Computed values

compound  symmetry  system  lab value  method  remark  result
2H-tungsten(IV) selenide  -  Br substitutional on Se, substitution level 1/16  undoped WSe2 (P63/mmc): band gap 1.2 eV (indirect)  optB88-vdW  -  calculated largest Eg near the Fermi energy 0.703 eV; calculated energy gap between occupied and unoccupied states 0.000 eV
Hf3CN2  P6_322  -  -  DFT-r2SCAN  -  lattice constant a 5.481 angstrom; c 5.456 angstrom
InBP2  R3m  -  -  MACE-MPA-0 (machine-learned potential)  -  B0 72 GPa
C  -  B substituting for C in a sheet, 12.5% B  -  DFT-r2SCAN  doubtful  net μ_spin per cell 0.167 Bohr magnetons; maximum spin magnetic moment on a single atom 0.043 Bohr magnetons
Si4H  -  sheet, with Br for the outermost H  -  HSE06@PBE  -  electron affinity 4.24 eV
nickel diantimonide  Pnnm  neutral Ni-site vacancy, 24-atom simulation cell, Ni-rich chemical potentials  -  SevenNet-0 (machine-learned potential)  -  defect formation energy 1.06 eV
ScCu2GaO4  P-3m1  Zn substitutional on Ga, substitution level 1/4  -  RPBE  -  calculated largest Eg near the Fermi energy 1.589 eV; calculated energy gap between occupied and unoccupied states 0.000 eV
HfNbCN  P4/mmm  -  -  DFT-PBE  -  mean density of states in a window of roughly ±0.4 eV centred on EF 0.345 states/eV per atom
BaInBO3F2  P-62c  neutral In-site vacancy, 48 atoms per supercell  -  DFT-PBEsol  -  net μ_spin per cell 2.997 Bohr magnetons; maximum spin magnetic moment on a single atom 0.379 Bohr magnetons
PNbO4  Pna21  -  -  DFT-PBEsol  -  cell volume per atom 13.0 Å³/atom
K2PdH4  I4/mmm  neutral H-site vacancy (2-fold site), 35 atoms per supercell  -  DFT-PBEsol  -  mean density of states in a window of roughly ±0.4 eV centred on EF 0.190 states/eV per atom
bcc cobalt metal  -  -  saturation moment per atom 1.41 μB (bcc)  DFT (LDA)  -  magnetic moment 1.79 Bohr magnetons per atom
Hf5CN4(001)  I4/m  t_film = 4.6 Å  -  MACE-MPA-0 (machine-learned potential)  -  surface formation energy 1.52 J m⁻²
γ-Si3N4  Fd-3m  -  formation enthalpy -776 kJ/mol, or -1.149 eV/atom (powder, oxide melt drop solution calorimetry)  DFT-PBE  doubtful  heat of formation -0.95 eV per atom
YScN2  -  (100)-oriented film, ~8 Å thick ({110} of the parent cubic lattice), outermost Y replaced by Ga  -  DFT-PBE  doubtful: the gap is so narrow that the bands may be crossed or inverted  calculated band-gap energy 0.09 eV
phenacite-type trigermanium tetranitride  -  -  -  PBE0@PBE  -  calculated band-gap energy 4.16 eV
Ga4Al4P5As3  Cm  neutral As on the P site (site 1 of 5), 32 atoms per supercell  -  DFT-r2SCAN  -  calculated largest Eg near the Fermi energy 1.582 eV; calculated energy gap between occupied and unoccupied states 1.582 eV
Cd2Al4Se5S3  Cm  -  -  DFT (LDA)  -  me* 0.17 m_0
Mg5ZnO6  Amm2  -  -  DFT-r2SCAN  -  calculated largest Eg near the Fermi energy 2.756 eV; calculated energy gap between occupied and unoccupied states 2.756 eV
Pb3Se2Te  I4/mmm  (110) surface, 6.2 Å film  -  DFT-PBE  -  electron affinity 3.30 eV
CdZnTe2  P3m1  (11-20) surface, 6.8 Å film  -  WC  doubtful: it includes the strain energy of another functional's geometry  surface formation energy 0.27 J m⁻²
Sn2Ge3  Cm  Sb substituting for Ge (site 5 of 6), 8.33% Sb  -  DFT-PBEsol  -  lattice constant a 14.25 angstrom; cell length b 4.328 angstrom; c 10.52 angstrom; doped-site bond distance d_avg, averaged over the 4 nearest neighbours 2.839 angstrom; ΔV_atom/V_atom 3.164 %
10H-lead diiodide  -  -  PbI2 (R-3m): volume 41.84 Å³/atom (diffraction)  MACE-MPA-0+D3(BJ) (machine-learned potential)  -  cell volume per atom 42.5 Å³/atom
Bi2Te2S  R-3m  2D form, 3-layer  -  r2SCAN+rVV10  -  ionization energy 5.17 eV